Computed values

Co3GeHf3Si2 (No. 174) was studied in LAK, where its D(E) averaged from about 0.2 eV below to about 0.2 eV above E_F equals 0.587 states/eV per atom.

TiMoNiGa5 (Pmm2) was studied in LDA, where its D(E) averaged from about 0.2 eV below to about 0.2 eV above E_F equals 0.644 states/eV per atom.

Within SG4, In5Sn2 (No. 12) (remark: doubtful) is found to have a D(E) averaged from about 0.2 eV below to about 0.2 eV above E_F of 0.458 states/eV per atom.

Within LDA, SSe3TaV (No. 156) is found to have a D(E) averaged from about 0.2 eV below to about 0.2 eV above E_F of 0.661 states/eV per atom and a max. atomic spin moment m_s of 0.000 μB.

Within r2SCAN, Eu3SnZnTe5 (R3m) (at 2 GPa) is found to have a D(E) averaged from about 0.2 eV below to about 0.2 eV above E_F of 0.801 states/eV per atom, a spin polarization ratio near the Fermi energy of 97.36 % and a max. atomic spin moment m_s of 6.922 μB.

Within PBEsol, C2La (No. 12) is found to have a D(E) averaged from about 0.2 eV below to about 0.2 eV above E_F of 0.178 states/eV per atom, a VRH shear modulus G of 32.86 GPa, an aggregate Young's modulus Y (VRH) of 88.45 GPa, a Hill-averaged Poisson ratio of 0.346, a longitudinal acoustic velocity (polycrystalline average) of 4.841 km/s and a v_t (polycrystal) of 2.350 km/s.

L12 PdCu3 (Pm-3m) was studied in mBEEF, where its D(E) averaged from about 0.2 eV below to about 0.2 eV above E_F equals 0.374 states/eV per atom and its average band velocity magnitude at E_F equals 7.115 10⁵ m/s.

Within r2SCAN, SrLa2Cu3Ag3 (P-62m) (+0.8% uniaxial strain along [11-20]) is found to have a D(E) averaged from about 0.2 eV below to about 0.2 eV above E_F of 0.623 states/eV per atom, an E_strained − E_unstrained of 0.208 meV/atom and a uniaxial stress (tension positive) of 0.307 GPa.

2H-NbS2 (P63/mmc) (+2% uniaxial strain along [11-20]) was studied in LDA, where its D(E) averaged from about 0.2 eV below to about 0.2 eV above E_F equals 0.926 states/eV per atom.

GeO6Sr2V (No. 225) was studied in MVS, where its D(E) averaged from about 0.2 eV below to about 0.2 eV above E_F equals 0.449 states/eV per atom, its spin polarization ratio near the Fermi energy equals 100 % and its max. atomic spin moment m_s equals 1.033 μB.

Be2SnGeBi4 (I-4) was studied in PBEsol, where its D(E) averaged from about 0.2 eV below to about 0.2 eV above E_F equals 0.082 states/eV per atom.

Within PBEsol, HfN4Ru2V (No. 156) is found to have a D(E) averaged from about 0.2 eV below to about 0.2 eV above E_F of 0.548 states/eV per atom.

Within HSEsol, AuCu2Y3 (No. 123) is found to have a D(E) averaged from about 0.2 eV below to about 0.2 eV above E_F of 0.456 states/eV per atom.

Ir3MoTa4 (No. 139) was studied in PBEsol, where its D(E) averaged from about 0.2 eV below to about 0.2 eV above E_F equals 0.911 states/eV per atom.

Within LDA, C2GaNb4P (No. 187) (under 3 GPa) is found to have a D(E) averaged from about 0.2 eV below to about 0.2 eV above E_F of 0.373 states/eV per atom.

In the lab, unstrained TaCo2Al (Fm-3m) shows an ordered moment of 0.75 μB (for Co). Within BLYP, TaCo2Al (Fm-3m) (+0.5% biaxial strain in the (001) plane) is found to have a D(E) averaged from about 0.2 eV below to about 0.2 eV above E_F of 0.378 states/eV per atom, an average band velocity magnitude at E_F of 3.071 10⁵ m/s, a spin polarization ratio near the Fermi energy of 28.92 % and a max. atomic spin moment m_s of 0.995 μB.

Within rev-vdW-DF2, FHg (No. 186) is found to have a D(E) averaged from about 0.2 eV below to about 0.2 eV above E_F of 0.295 states/eV per atom, an average band velocity magnitude at E_F of 6.668 10⁵ m/s and an energy difference ΔE with respect to the I4/mmm phase of 316.9 meV/atom.

RuSiZr (No. 44) was studied in r2SCAN, where its D(E) averaged from about 0.2 eV below to about 0.2 eV above E_F equals 0.842 states/eV per atom and its energy difference ΔE with respect to the Pnma phase equals 264.6 meV/atom.

AsSe2 (No. 166) (at the lattice parameters of SbSe2) was studied in r2SCAN, where its D(E) averaged from about 0.2 eV below to about 0.2 eV above E_F equals 0.704 states/eV per atom.

Ag3Al5 (Pmmm) was studied in PBEsol, where its D(E) averaged from about 0.2 eV below to about 0.2 eV above E_F equals 0.354 states/eV per atom.

In2LuNi (No. 63) (+2.4% (001) biaxial strain) was studied in r2SCAN, where its D(E) averaged from about 0.2 eV below to about 0.2 eV above E_F equals 0.384 states/eV per atom, its E_strained − E_unstrained equals 7.657 meV/atom and its average of the two in-plane principal stresses (tension taken as positive) equals 2.607 GPa.

Within PBEsol, Sc3SiS2 (Immm) is found to have a D(E) averaged from about 0.2 eV below to about 0.2 eV above E_F of 0.312 states/eV per atom.

Within PBEsol, Pt5Cu (P4/mmm) is found to have a D(E) averaged from about 0.2 eV below to about 0.2 eV above E_F of 1.537 states/eV per atom and an energy difference ΔE with respect to the Cmmm phase of 38.05 meV/atom.

α-Ta2C (P-3m1) was studied in PBEsol, where its D(E) averaged from about 0.2 eV below to about 0.2 eV above E_F equals 0.243 states/eV per atom, its VRH shear modulus G equals 150.1 GPa, its aggregate Young's modulus Y (VRH) equals 380.3 GPa, its C11 equals 493.8 GPa, its C12 equals 168.0 GPa and its C13 equals 149.6 GPa.